{"compound": "Cu4CoO5", "space_group": "C2/c, monoclinic", "method": "r2SCAN+U", "D_calc [g/cc]": 6.01}
{"compound": "CuHgSeI", "space_group": "Pmma, orthorhombic", "method": "HSE06+D3", "calculated bandgap [eV]": 1.8}
{"compound": "VFe", "space_group": "Cmmm, orthorhombic", "method": "r²SCAN", "bulk modulus K [GPa]": 173, "experiment": "VFe (Pm-3m): bulk modulus = 176 GPa (ultrasonic pulse-echo)"}
{"compound": "Nb5ReRu4", "space_group": "R-3m", "method": "GGA-PBE", "mean atomic volume [Å^3/atom]": 16}
{"compound": "Lu3InSe6", "space_group": "C2/m, monoclinic", "method": "r2SCAN+rVV10", "net magnetic moment μ [μ_B/atom]": 0.0}
{"compound": "CsH2PO4", "space_group": "P21", "method": "r²SCAN", "D_calc [g/cc]": 3.25, "energy relative to the most stable decomposition products [meV/atom]": -16, "cohesive energy [eV atom⁻¹]": 4.48, "experiment": "CsH2PO4 (P21/m): density = 3.304 g/cm³ (298 K)"}
{"compound": "CeNb4Ru5", "space_group": "P4/m, tetragonal", "method": "r²SCAN", "mean atomic volume [Å^3/atom]": 17}
{"compound": "LiCr(CO3)2", "space_group": "R-3, rhombohedral", "method": "r2SCAN+U", "ΔEf [eV atom⁻¹]": -1.9}
{"compound": "KAsSeS", "space_group": "Pm, monoclinic", "method": "rev-vdW-DF2", "ΔEf [eV atom⁻¹]": -0.6}
{"compound": "α-LiGaO2", "space_group": "R-3m", "method": "G0W0@r2SCAN, before the exciton", "calculated G0W0 band gap without excitonic effects [eV]": 6.87}
{"compound": "Al2TiSnO6", "space_group": "P-3", "method": "r2SCAN+rVV10", "net magnetic moment μ [μ_B/atom]": 0.0}
{"compound": "ilmenite-type MgIrO3", "method": "r²SCAN", "remark": "the magnetic order is undecided", "net magnetic moment μ [μ_B/atom]": 0.2}
{"compound": "Li9MoTc7O32", "space_group": "Cm, monoclinic", "method": "HSE", "calculated bandgap [eV]": 2.0}
{"compound": "NiV2Te2O10", "space_group": "P-1, triclinic", "method": "r2SCAN+U", "D_calc [g/cc]": 5.35, "energy relative to the most stable decomposition products [meV/atom]": -10}
{"compound": "PaHfRu2", "space_group": "Fm-3m, cubic", "method": "r²SCAN", "remark": "the magnetic order is undecided", "maximum on-site magnetic moment [μ_B]": 0.21, "saturation magnetization [T]": 0.08, "absolute spin polarisation at the Fermi level [%]": 25, "energetic preference for ferromagnetism over the lowest-lying alternative ordering [meV per magnetic atom]": 1.7}
{"compound": "Cs5Na4Ce3F18", "space_group": "Cm", "method": "r2SCAN+U", "remark": "the magnetic order is undecided", "maximum on-site magnetic moment [μ_B]": 0.93, "saturation magnetization [T]": 0.06, "energetic preference for ferromagnetism over the lowest-lying alternative ordering [meV per magnetic atom]": 0.0}
{"compound": "olivine-type Fe2SiSe4", "method": "r2SCAN+rVV10", "ΔEf [eV atom⁻¹]": -0.4}
{"compound": "Gd3SbO7", "space_group": "Cmcm, orthorhombic", "method": "r²SCAN", "ΔEf [eV atom⁻¹]": -3.2}
{"compound": "KSbO2", "space_group": "C2/c, monoclinic", "method": "HSE", "calculated bandgap [eV]": 2.8}
{"compound": "Li2(HF)2(HF2)2·H2O", "space_group": "C2, monoclinic", "system": "orbitals: F H Li O", "method": "r2SCAN+rVV10", "relative O-p weight at the conduction band edge of the isolated layer [%]": 0.0}
{"compound": "LiNiF4", "space_group": "P21/c", "method": "r2SCAN+U", "remark": "the magnetic order is undecided", "net magnetic moment μ [μ_B/atom]": 0.2}
{"compound": "rock-salt BaSe", "space_group": "Fm-3m", "method": "G0W0 with the Bethe-Salpeter equation (from r2SCAN)", "remark": "estimated for the indirect exciton, with the direct one at 3.56 eV", "calculated Eg^opt (G0W0+BSE) [eV]": 3.35, "experiment": "band gap = 3.42 eV (NaCl type, single crystal, 2 K, indirect, X conduction band to Gamma valence band)"}
{"compound": "KSiBO4", "space_group": "P6_3, hexagonal", "method": "HSE", "mean atomic volume [Å^3/atom]": 12}
{"compound": "Cs2CoAuF6", "space_group": "I4/mmm, tetragonal", "method": "r2SCAN+U", "remark": "the magnetic order is undecided", "net magnetic moment μ [μ_B/atom]": 0.0}
{"compound": "MoGaSb", "space_group": "P4/nmm, tetragonal", "method": "r²SCAN", "ΔEf [eV atom⁻¹]": -0.1}
{"compound": "La(CO3)F", "space_group": "P-62m", "method": "PBE0", "calculated bandgap [eV]": 7.6}
{"compound": "Tl2AgBS3", "space_group": "R3, rhombohedral", "method": "r2SCAN+rVV10", "net magnetic moment μ [μ_B/atom]": 0.0}
{"compound": "FeTe", "space_group": "P4_2/mmc, tetragonal", "method": "r²SCAN", "energetic preference for ferromagnetism over the lowest-lying alternative ordering [meV per magnetic atom]": -103}
{"compound": "LaCeIr4P4", "space_group": "P4mm, tetragonal", "method": "r²SCAN", "mean atomic volume [Å^3/atom]": 17}
{"compound": "LiRhPtGa", "space_group": "F-43m", "method": "r²SCAN", "net magnetic moment μ [μ_B/atom]": 0.0}
{"compound": "Lu2WO6", "space_group": "Fddd", "method": "r²SCAN", "G-modulus [GPa]": 43, "tensile modulus [GPa]": 118}
{"compound": "CrTiO3", "space_group": "R-3, rhombohedral", "method": "r2SCAN+rVV10", "mean atomic volume [Å^3/atom]": 10}